Calculated properties

We ran r²SCAN on Ba₂Sr₃Ca (space group Amm2) and found that its polycrystalline shear wave velocity is 1.199 km s⁻¹ and its Debye temperature (elastic) is 103.8 K. We ran r²SCAN50 on KTaO3 (space group Pm-3m) and found that its V/N is 12 Å3/atom. In experiments on it, the volume is 12.69 Å³/atom (298 K, diffraction). We ran B1WC on a neutral Mn vacancy (site 2 of 2) in MgMn2P2O8F2 (space group P1) (30-atom cell) and found that its calculated largest energy gap near the Fermi level is 1.394 eV, its calculated E_gap (HOMO-LUMO) is 1.394 eV, its net magnetic moment of the simulation cell (spin only) is 9 Bohr magnetons and its maximum spin magnetic moment on a single atom is 2.950 Bohr magnetons. When P incorporated on the Si sublattice (site 1 of 5) in Ti₃Si₅C₈ (space group P3m1) (doped with 5% phosphorus) is calculated with HSE (remark: doubtful: the k-mesh, or the interpolation on it, may be too coarse), the calculated largest energy gap near the Fermi level is 1.075 eV and the net magnetic moment of the simulation cell (spin only) is 1 Bohr magnetons. We ran EAM (force field) on Pt₃TiNi₂Al₉ (space group R3) and found that its ω_max(Γ) of the simulation cell is 345.2 cm-1. When Sn substituting for In (site 5 of 5) in In5AlAs6 (space group Pm) (1 in 10) is calculated with LDA (remark: doubtful: it includes the strain energy of another functional's geometry), the substitution energy E_sub is 0.8 eV. We ran PBEsol+DMFT on VMoP₂ (space group P3̄m1) and found that its largest local d moment surviving at long times in the paramagnet is 0.162 Bohr magnetons and its largest instantaneous d-electron local moment is 1.842 Bohr magnetons. When neutral B on the Al site in AlBN₂ (space group R3m) (supercell size: 64 atoms) is calculated with PBE0@PBE, the calculated largest energy gap near the Fermi level is 5.041 eV and the calculated E_gap (HOMO-LUMO) is 5.041 eV. We ran MACE-MPA-0 (machine-learned potential) on Mn6Fe3CoNi2 (space group Cm) and found that its polycrystalline shear wave velocity is 3.364 km s⁻¹ and its Debye temperature (elastic) is 503.5 K. We ran r²SCAN on a neutral Mg monovacancy in Mg₃RhPd₂Ga₃ (space group P6̄2m) (supercell size: 27 atoms) and found that its mean outward relaxation of the nearest neighbours around the defect is -0.075 Å and its displacement d_max of the most displaced host atom is 0.308 Å. We ran GGA-PBEsol on a (010)-oriented Fe₂AgS₃ surface (space group P2₁/c) (9.2 Å thick film) (remark: doubtful) and found that its work function is 5.3 eV. We ran GGA-PBEsol on a neutral Cs monovacancy in CsMnAs (space group P4/nmm) (supercell size: 24 atoms) (remark: doubtful: this method may have relaxed the cell to another structure than the given one) and found that its N(E) within ~0.4 eV of E_F is 0.595 states/eV per atom. When the (111) surface of K2NiF6 (space group Fm-3m) (14.0 Å film) is calculated with HSE, the calculated electronic band gap is 4.7 eV. When a (010)-oriented SrSn₅ surface (space group Immm) (13.9 Å thick film) is calculated with r²SCAN, the mean distance to the closest neighbouring atom is 3.076 Å, the film thickness t from the outermost nuclear positions is 13.74 Å and the minimum interatomic distance is 2.955 Å. We ran HSEsol on a (110)-oriented La₂IrPd surface (space group P4/mmm) (10.1 Å thick film) and found that its calculated electronic band gap is 0.0 eV. When a (110)-oriented MgHf₂In₃ surface (space group P4/mmm) (8.8 Å thick film) is calculated with LDA, the N(E) within ~0.2 eV of E_F is 0.727 states/eV per atom. We ran r²SCAN+rVV10 on Re incorporated on the Nb sublattice in tetragonal yttrium orthoniobate (space group I4₁/a) (1 of 8 replaced) and found that its net magnetic moment of the simulation cell (spin only) is 2 Bohr magnetons and its maximum spin magnetic moment on a single atom is 0.960 Bohr magnetons. We ran HSE on a (112̄0)-oriented HgSnS surface (space group P3m1) (5.9 Å thick film) (remark: doubtful: it includes the strain energy of another functional's geometry) and found that its E_surf is 0.0 J/m^2. We ran HSE on Pb8S5Se3 (space group Pmm2) and found that its calculated largest energy gap near the Fermi level is 0.806 eV and its calculated E_gap (HOMO-LUMO) is 0.806 eV. When a (100)-oriented FePt₃ surface (space group I4/mmm) (7.7 Å thick film) is calculated with GGA-PBEsol, the E_surf is 2.3 J/m^2. When Rb₄Au₂O (space group C2/m) is calculated with SevenNet-l3i5 (machine-learned potential), the lowest optical-branch frequency at the BZ center (negative for an imaginary mode) is 34.09 cm-1. We ran BEEF-vdW on Nb incorporated on the Ta sublattice in Ta₂Mo₉ (space group P1̄) (1 of 6 replaced) and found that its N(E) within ~0.4 eV of E_F is 0.531 states/eV per atom. We ran LAK on a neutral Au-on-Bi antisite in AuNiBi (space group F-43m) (24-atom cell, from the pure elements) (remark: doubtful: it includes the strain energy of another functional's geometry) and found that its formation enthalpy is 0.1 eV. When Ir₂Ga₉ (space group Pc) is calculated with HSE, the N(E) within ~0.4 eV of E_F is 0.173 states/eV per atom.